Within DFT-PBEsol, Ga3InSb4 in No. 115 is found to have an average volume per atom of 30.1 Å³/atom. Within GFN1-xTB (tight binding), InAl2P3 in P3m1 is found to have a bulk modulus of 69 GPa. Within PBE0@PBE, K3Ta2NbO9 in P4/mmm (+6.75% shear strain between [100] and [001]) is found to have a theoretical smallest direct gap of 4.529 eV. Within DFT-PBEsol, Cd2SSe in No. 156 is found to have a relative energy E_rel (reference: Pmc21 ordering) of 4.084 meV atom⁻¹. Within DFT-PBEsol, zinc blende indium mononitride (uniaxial [111] strain of +2%) (remark: without LO-TO splitting) is found to have a highest Γ-point phonon frequency of 445 1/cm. As measured, InN (F-43m) has a highest zone-centre phonon of 457 cm⁻¹ (film, Raman scattering). Within DFT-PBEsol, Y2Sc3N5 in R-3m (-1% uniaxial strain along [0001]) is found to have a lattice constant a of 3.282 angstrom, a lattice constant c of 39.69 angstrom, a volumetric mass density of 5.150 g/cm3, an average distance from each atom to its closest neighbor of 2.293 angstrom, a distance from nitrogen to the closest atom in its first coordination shell of 2.273 angstrom and a longest N bond length in the first coordination shell of 2.367 angstrom. Al2GaScN4 in No. 156 was studied in PET-OMat-S (machine-learned potential), where its bulk modulus equals 165 GPa. Within DFT-PBEsol, Tl4Cl7 in No. 166 (at a pressure of 4 GPa) is found to have a directional harmonic mean hole mass ⟨1/mh*⟩⁻¹ of 1.340 m_0. Within PET-MAD-S 1.6 (machine-learned potential), Al2Ni in No. 71 (+2.4% shear deformation between [010] and [001]) (remark: doubtful: it relaxed to a cell whose proportions differ from the given one's by over 8%) is found to have a strain energy Es of 2.016 meV atom⁻¹ and a shear stress τ of 2.034 GPa. Within DFT-PBE, PbSiBi2 in No. 156 is found to have a formation energy per atom of 0.31 eV per atom. MoRe2O9 in No. 65 was studied in PET-OMat-S (machine-learned potential), where its lowest q = 0 optical phonon frequency ν_opt (minus sign if imaginary) equals 26.60 1/cm. Within DFT-PBEsol, TiNiAl2 in Pmc21 (on the lattice of TiPtAl2) is found to have an average distance from each atom to its closest neighbor of 2.688 angstrom and a mean distance between the nickel site and the 12 closest atoms of 2.765 angstrom. Within WC, ZrHfCr2N4 in No. 10 (at the lattice parameters of Cr2HfTiN4) is found to have a theoretical E_gap of 0.00 eV. Within DFT-PBE, NbTaLi2O6 in No. 25 (+3.6% shear deformation between [010] and [001]) is found to have an average distance from each atom to its closest neighbor of 1.934 angstrom, a distance from niobium to the closest atom in its first coordination shell of 1.789 angstrom and a longest Nb bond length in the first coordination shell of 2.014 angstrom. Au2Hf in No. 139 (at a pressure of 8 GPa) was studied in DFT-r2SCAN, where its average DOS within approximately ±0.2 eV of the Fermi level equals 0.447 states/eV per atom and its Fermi velocity averaged over the Fermi surface equals 3.245 10⁵ m/s. Al2PAs in No. 115 (uniaxial [110] strain of +2%) was studied in r2SCAN+rVV10, where its strain energy Es equals 2.362 meV atom⁻¹ and its uniaxial normal stress (compression negative) equals 1.812 GPa. Within DFT-PBEsol, Ag5In3O4 in No. 12 (at a pressure of 3 GPa) is found to have an average DOS within approximately ±0.4 eV of the Fermi level of 0.299 states/eV per atom. VTiLa2S6 in No. 225 was studied in DFT-PBEsol, where its average volume per atom equals 19.6 Å³/atom. Mo6InS8 in R-3 (-1.5% biaxial strain in the (0001) plane) was studied in RPBE (remark: doubtful), where its average DOS within approximately ±0.4 eV of the Fermi level equals 0.529 states/eV per atom. Within SevenNet-0+D3(BJ) (machine-learned potential), AgLi2Cl3 in No. 12 is found to have a bulk modulus of 45 GPa. Within revPBE, Mo2W3 in No. 69 is found to have an average DOS within approximately ±0.2 eV of the Fermi level of 0.498 states/eV per atom. Within DFT-r2SCAN, Ga5Cd3 in No. 25 is found to have an average DOS within approximately ±0.2 eV of the Fermi level of 0.336 states/eV per atom. Within DFT-PBEsol, RbCs5Cl6 in No. 164 is found to have a lattice constant a of 4.832 angstrom, a lattice constant c of 23.72 angstrom, a volumetric mass density of 3.333 g/cm3 and an average distance from each atom to its closest neighbor of 3.410 angstrom. Within DFT-HSE06, LiTlOS in No. 129 is found to have a theoretical E_gap of 0.00 eV. Within DFT-PBEsol, MgGeSi in No. 160 is found to have an average DOS within approximately ±0.2 eV of the Fermi level of 0.270 states/eV per atom and a Fermi velocity averaged over the Fermi surface of 7.878 10⁵ m/s. Within PET-MAD-S 1.6 (machine-learned potential), SnGe3O8 in Cmmm is found to have an average volume per atom of 10.0 Å³/atom. L12 NiAu3 in No. 221 (at a pressure of 6 GPa) was studied in DFT-PBE, where its lowest q = 0 optical phonon frequency ν_opt (minus sign if imaginary) equals 91.00 1/cm. Within DFT-PBE, SnGeTe2 in No. 166 is found to have a lattice constant a of 4.375 angstrom, a lattice constant c of 21.53 angstrom, a volumetric mass density of 6.234 g/cm3 and an average distance from each atom to its closest neighbor of 3.062 angstrom. Within DFT-PBE, Cd2Zn8S8TeSe in Pm (+1.5% uniaxial strain along [100]) is found to have a me* of 0.14 m_0. Zn4InGaO7 in P63/mmc was studied in DFT-PBE, where its theoretical E_gap equals 0.97 eV. As measured, Zn4InGaO7 (amorphous) has an optical gap of 2.85 eV (298 K, nominal target composition, film Zn content differs, Tauc plot). Within GW (G0W0 from PBE), cubic antiperovskite Ca3SbN is found to have a theoretical smallest direct gap of 0.826 eV. Within vdW-DF-C09, cubic tungstia (uniaxial [110] strain of -3%) (remark: doubtful) is found to have a me* of 0.22 m_0. In the lab, unstrained WO3 (P21/c) shows an electron mass of 0.9 m_e (298 K, approximate value).